RbCrUO6(OH)·H2O (P21/c): calculated and measured properties

Volume. In the lab it is 14.31 Å³/atom (296 K, diffraction). Calculations give 14.5 Å³/atom with DFT-r2SCAN.